Simulation summary

Q: What does mTASK give for the magnesium tin selenide Mg$_2$SnSe$_4$ in #227?
A: The effective mass of electrons is 0.09 m_0.

Task: estimate the DFT-LDA result for the chromium tantalum niobium nitride CrTaNbN$_3$ in #156.
Answer: mean density of states in a window of roughly ±0.2 eV centred on E$_F$ 0.399 states/eV per atom, spin polarization near E$_F$ -16.75 % and largest atomic spin magnetic moment 2.066 Bohr magnetons

Task: estimate the HSE12s result for the Ni-Pd-In compound NiPdIn$_2$ in #47 (Pmmm atomic arrangement).
Answer: theoretical band gap E$_g$ 0.00 eV

Q: What does r²SCAN give for the zirconium platinum silicide Zr$_3$Pt$_2$Si$_4$ in #12 (+0.75% biaxial strain parallel to (010))?
A: The mean density of states in a window of roughly ±0.2 eV centred on E$_F$ is 0.276 states/eV per atom, the strain energy is 1.440 meV/atom and the mean in-plane stress σ$_∥$ (positive = tensile) is 1.754 GPa.

Q: What does HSE give for Sr3NbFe2O9 in P-3m1?
A: The mean density of states in a window of roughly ±0.4 eV centred on E$_F$ is 0.087 states/eV per atom and the spin polarization near E$_F$ is 99.95 %.

Task: estimate the GGA-PBEsol result for the Mn-Co-Pt-Ni compound Mn$_2$CoPtNi$_2$ in #99 (remark: doubtful).
Answer: magnetocrystalline anisotropy energy (positive for an easy axis) 0.126 meV/atom and MCA energy density (+ easy axis, − easy plane) 1.704 MJ/m³

Q: What does optB88-vdW give for the Co-Ni-Ag-Al compound Co$_2$Ni$_2$AgAl$_5$ in #10 (pressure: 6 GPa)?
A: The mean density of states in a window of roughly ±0.2 eV centred on E$_F$ is 0.481 states/eV per atom.

Q: What does SOGGA give for CaPt2GaSn in P4/nmm?
A: The ΔH$_f$ is -0.76 eV atom⁻¹.

Q: What does PET-OMat-S (machine-learned potential) give for Ga$_4$In$_2$PSb$_5$ in #8?
A: The ΔH$_f$ is -0.14 eV atom⁻¹.

Q: What does r2SCAN+D3(BJ) give for the yttrium scandium bismuth oxide Y$_3$ScBi$_4$O$_{12}$ in #6?
A: The V/N is 14.9 Å³ per atom.

Task: estimate the GGA-PBEsol result for the chromium boride Cr$_2$B$_3$ in #63.
Answer: mean density of states in a window of roughly ±0.2 eV centred on E$_F$ 0.632 states/eV per atom

Task: estimate the r²SCAN result for the Rh-Pd compound Rh$_5$Pd in #164.
Answer: mean density of states in a window of roughly ±0.2 eV centred on E$_F$ 1.367 states/eV per atom

Task: estimate the r²SCAN result for aluminium diboride in #191 (sheared by +1.2% between the [11-20] and [1-100] axes).
Answer: mean density of states in a window of roughly ±0.2 eV centred on E$_F$ 0.116 states/eV per atom, strain energy 0.986 meV/atom and stress in shear 3.094 GPa

Task: estimate the DFT-LDA result for C6H4BClF3NO2 in C2/c.
Answer: hole conductivity effective mass (directional harmonic mean) 6.893 m_0

Q: What does SG4 give for cubic rhenium(VI) oxide in #221?
A: The V/N is 13.4 Å³ per atom.
When it is measured, the volume is 13.02 Å³/atom (diffraction).

Task: estimate the HSE result for Al$_2$SSe$_2$ in #9.
Answer: effective mass of electrons 0.24 m_0

Q: What does MACE-MPA-0 (machine-learned potential) give for Mn2Pd3Ni in C2/m (remark: without LO-TO splitting)?
A: The highest optical phonon frequency at Γ is 206 cm-1.

Q: What does TASK give for Pb3Be3S2Se4 in Cm (remark: doubtful)?
A: The effective mass of electrons is 1.06 m_0.

Task: estimate the LAK result for AlLaSiO$_5$ in #15.
Answer: theoretical band gap E$_g$ 5.57 eV

Task: estimate the LDA (VWN) result for Ni2AuSn in F-43m (on the lattice of Ni2CuSn).
Answer: net magnetization 0.00 Bohr magnetons per atom

Q: What does GGA-PBEsol give for the manganese vanadium telluride MnV$_2$Te$_4$ in #8 (remark: doubtful)?
A: The largest atomic spin magnetic moment is 2.963 Bohr magnetons.

Q: What does r²SCAN give for the zirconium tantalum platinum germanide ZrTa$_3$Pt$_2$Ge$_4$ in #8 (uniaxially strained by -0.5% along [001])?
A: The mean density of states in a window of roughly ±0.2 eV centred on E$_F$ is 0.350 states/eV per atom, the strain energy is 0.180 meV/atom and the uniaxial stress (tension positive) is -0.606 GPa.

Q: What does GGA-PBEsol give for the sodium rhodium sulfide NaRhS$_2$ in #164 (remark: without LO-TO splitting)?
A: The highest optical phonon frequency at Γ is 327 cm-1.

Q: What does SevenNet-0 (machine-learned potential) give for RuIrCu3Al5 in Cm?
A: The ΔH$_f$ is -0.48 eV atom⁻¹.